{"formula": "ε-indium monoselenide", "sg": "P-6m2", "case": "two-dimensional structure, 1-layer slab", "xc": "HSE06@PBE", "electron affinity [eV]": 4.12, "observed": "InSe (layered, R3m): electron affinity = 4.45 eV (few layers)"}
{"formula": "SnS2 (tin disulfide)", "sg": "Fd-3m", "case": "(001) surface, d_slab = 5.3 Å", "xc": "PBE", "surface energy [J/m²]": 0.28}
{"formula": "Sn2S3Se", "case": "neutral Se vacancy in a sheet, 36-atom cell", "xc": "PBEsol", "calculated widest gap near the Fermi level [eV]": 0.633, "calculated gap between filled and empty levels [eV]": 0.633}
{"formula": "Rb2CaH4", "case": "(001) film, about 15 Å thick, with F for the outermost H", "xc": "r2SCAN", "remark": "doubtful", "calculated smallest direct gap [eV]": 3.951}
{"formula": "InAlO3", "sg": "Cc", "xc": "PBE", "formation energy [eV per atom]": -2.18}
{"formula": "Ag2O8IBr", "sg": "I-4", "case": "substitutional Cd impurity at the Ag site (site 1 of 2), 12.5% Cd-doped", "xc": "PBEsol", "calculated gap between filled and empty levels [eV]": 0.000}
{"formula": "Hf2SiGeO8", "sg": "Cm", "xc": "PBE", "mean distance from Si to its 4 nearest neighbours [Å]": 1.640, "mean distance from Ge to its 4 nearest neighbours [Å]": 1.760}
{"formula": "HfZrO4", "sg": "P-421m", "case": "neutral Hf vacancy, 24-atom cell", "xc": "r2SCAN", "net spin moment of the cell [μB]": 4, "largest spin moment on one atom [μB]": 0.862}
{"formula": "Ta3NbP4", "sg": "C2", "xc": "WC", "remark": "doubtful: it includes the strain energy of another functional's geometry", "energy of mixing from NbP and TaP in the I41md structure [meV/atom]": -0.450}
{"formula": "delta-tungsten mononitride (11-20)", "sg": "P-6m2", "case": "d_slab = 5.7 Å", "xc": "r2SCAN", "surface energy [J/m²]": 1.83}
{"formula": "In4PAs3", "sg": "Amm2", "case": "Pb substituting for In (next to 2 As and 2 P), 6.25% Pb", "xc": "PBEsol", "lattice constant a [Å]": 4.291, "lattice constant b [Å]": 8.584, "lattice constant c [Å]": 12.12, "mean distance from the doped site to its 4 nearest neighbours [Å]": 2.751, "change in volume per atom [%]": 1.406}
{"formula": "CuIn2 (010)", "sg": "C2/m", "case": "d_slab = 3.5 Å", "xc": "LDA", "remark": "doubtful", "density of states within about 0.2 eV of the Fermi level [states/eV per atom]": 0.520}
{"formula": "WSSe", "sg": "P-3m1", "case": "neutral Se-on-S antisite defect, 24 atoms/cell", "xc": "HSE06", "calculated widest gap near the Fermi level [eV]": 1.288, "calculated gap between filled and empty levels [eV]": 1.288, "observed": "WSSe (P3m1): optical gap = 1.9 eV (film, 1 layer, 0 K, photoluminescence)"}
{"formula": "Co3NiSi8", "sg": "Cmmm", "xc": "r2SCAN", "density of states within about 0.4 eV of the Fermi level [states/eV per atom]": 0.255}
{"formula": "Ni2Cu5", "sg": "R-3m", "xc": "EAM (force field)", "remark": "without LO-TO splitting", "highest zone-center phonon frequency [cm⁻¹]": 272}
{"formula": "Ta4As3P", "sg": "C2", "xc": "HSE06@PBE", "calculated widest gap near the Fermi level [eV]": 0.334}
{"formula": "Na4SiGeSO5", "sg": "Cm", "xc": "r2SCAN", "remark": "doubtful", "hole mass (harmonic mean over directions) [m_e]": 4.260}
{"formula": "Sc2GaAlN4 (110)", "sg": "P4/mmm", "case": "d_slab = 10.8 Å", "xc": "PBE", "ionization potential [eV]": 3.73}
{"formula": "WMo3S4Te4", "sg": "P3m1", "case": "Re substituting for Mo (site 1 of 3), 1 in 9", "xc": "r2SCAN+rVV10", "substitution energy [eV]": 1.57}
{"formula": "Al3InPAs2Sb", "sg": "Amm2", "case": "neutral Sb-on-P antisite defect, 32 atoms per supercell, pure elements as reference", "xc": "r2SCAN+D4", "remark": "doubtful: it includes the strain energy of another functional's geometry", "formation energy [eV]": 1.07}
{"formula": "ZrAs2 (zirconium diarsenide)", "sg": "Pnma", "xc": "PBEsol", "remark": "doubtful: it includes the strain energy of another functional's geometry", "formation energy [eV per atom]": -0.91}
{"formula": "Ca2NH (calcium nitride hydride)", "sg": "P-3m1", "case": "(11-20) surface, d_slab = 3.5 Å", "xc": "PBE", "electron affinity [eV]": 1.26}
{"formula": "InGa2Al2As5", "sg": "Cm", "xc": "PBEsol", "lattice constant a [Å]": 7.045, "lattice constant b [Å]": 4.069, "lattice constant c [Å]": 16.79}
{"formula": "MgPbSeTe", "sg": "R3m", "case": "neutral Cu in an interstitial position, 28 atoms per supercell, pure elements as reference", "xc": "PBE", "remark": "doubtful", "formation energy [eV]": 1.22}
{"formula": "wurtzite MgSe", "sg": "P63mc", "case": "(10-10) surface, 7.3 Å film", "xc": "LDA", "remark": "doubtful: it includes the strain energy of another functional's geometry", "surface energy [J/m²]": 0.55}
{"formula": "NaI (sodium iodide)", "sg": "Fm-3m", "case": "(110) surface, d_slab = 11.3 Å", "xc": "PBEsol", "ionization potential [eV]": 5.56, "observed": "NaI (Fm-3m): ionisation energy = 7.3 eV (photoemission threshold)"}
{"formula": "K2Sn2AsSb", "sg": "P3m1", "xc": "MACE-MPA-0+D3(BJ) (machine-learned potential)", "formation energy [eV per atom]": -0.39}
{"formula": "Pb2SSe (110)", "sg": "P4/mmm", "case": "d_slab = 12.0 Å", "xc": "LDA", "electron affinity [eV]": 3.71}
{"formula": "RhGe", "sg": "Pnma", "case": "neutral Ge vacancy, 32-atom cell", "xc": "PBEsol", "density of states within about 0.4 eV of the Fermi level [states/eV per atom]": 0.501}
{"formula": "rhombohedral BiFeO3", "sg": "R3c", "xc": "optB88-vdW", "largest spin moment on one atom [μB]": 3.587, "observed": "ordered moment = 3.8 μB (for Fe, approximate)"}
{"formula": "MgZn3O4", "sg": "P3m1", "case": "substitutional La impurity at the Mg site, 1 out of 4", "xc": "MACE-MPA-0 (machine-learned potential)", "substitution energy [eV]": 0.35}
{"formula": "C40 tungsten disilicide", "xc": "PET-MAD-S 1.6 (machine-learned potential)", "volume [Å³ per atom]": 13.3, "observed": "WSi2 (I4/mmm): volume = 13.48 Å³/atom (diffraction)"}